DFT results

cubic Sc6Ga2C (space group Fm-3m) by PET-OMAD-S (machine-learned potential) -> Voigt–Reuss–Hill shear modulus 53.43 GPa, E_Hill 129.3 GPa, elastic tensor component C11 132.7 GPa, elastic tensor component C12 44.92 GPa, elastic tensor component C44 60.92 GPa, Hill-averaged Poisson ratio 0.210
wurtzite CdS, uniaxial strain ε = +2% along [11-20] by DFT-r2SCAN (remark: without LO-TO splitting) -> highest Γ-point phonon frequency 295 cm-1 [measured: CdS (F-43m): highest zone-centre phonon = 246 cm⁻¹ (film, 4.1 nm, 100 K, in situ resonant Raman)]
orthorhombic LuO3 (space group Cmcm), (001) in-plane biaxial strain of +2% by r2SCAN+rVV10 -> calculated band gap 0.00 eV
cubic Ti5Mo3 (space group Im-3m) by DFT-PBEsol -> DOS near E_F (about ±0.2 eV) 1.618 states/eV per atom, Voigt–Reuss–Hill shear modulus 38.14 GPa, E_Hill 106.4 GPa, elastic tensor component C11 220.2 GPa, elastic tensor component C12 141.8 GPa, elastic tensor component C44 37.45 GPa
Mg2Pt (space group C2/c) by DFT-PBEsol -> softest optical mode frequency at q = 0 (negative if unstable) 69.87 cm-1, electron-phonon coupling constant λ 0.246, electron mean free path at 300 K 16.95 nm
CsYIn2I6 (space group R3) by optB86b-vdW (remark: doubtful: it includes the strain energy of another functional's geometry) -> formation enthalpy -1.35 eV per atom
orthorhombic AlBN2 (space group Pmc2_1), at a pressure of 2 GPa by M05 -> calculated smallest valence-to-conduction band gap at the same k-point 7.118 eV
monoclinic MnHgSeTe (space group Cm) by DFT-HSE06 -> atomic volume 30.7 Å3/atom
orthorhombic Ta4Pd5Pt (space group Cmmm) by HSE12 -> calculated band gap 0.00 eV
tetragonal Al2CO (space group P-4m2) by RS-DDH -> calculated band gap 2.20 eV
TiGaSi (space group Cmcm), -2.4% biaxial strain in the (001) plane by SevenNet-0 (machine-learned potential) -> atomic volume 14.9 Å3/atom
cubic TiIrCo4 (space group F-43m) by RPA@PBEsol (remark: doubtful: it includes the strain energy of another functional's geometry) -> formation enthalpy -0.21 eV per atom
tetragonal Al2TeSe4 (space group I4/m), at a pressure of 0.5 GPa by DFT-r2SCAN -> a-axis length 7.606 Å, cell length c 6.351 Å, density 4.497 g/cc, average distance from each atom to its closest neighbor 2.470 Å, minimum first-shell distance around Te 2.835 Å, first-shell Te bond distance (max.) 2.835 Å
SnHf3CGe3 (space group P3m1) by DFT-r2SCAN -> density 7.407 g/cc, average distance from each atom to its closest neighbor 2.449 Å, a-axis length 4.064 Å, cell length c 13.85 Å, average Hf-site bond length (first coordination sphere) 2.542 Å
orthorhombic Ga2AlBP4 (space group Amm2), uniaxial strain ε = -4.5% along [010] by DFT-r2SCAN (remark: without LO-TO splitting) -> highest Γ-point phonon frequency 655 cm-1
tetragonal CaLaSe2 (space group P4/mmm) by DFT-PBEsol -> elastic tensor component C13 17.69 GPa, elastic tensor component C33 155.2 GPa, elastic tensor component C44 22.34 GPa, direction-averaged Drude plasma frequency 4.234 eV, ω_p (basal plane) 4.316 eV, c-axis Drude plasma frequency 4.067 eV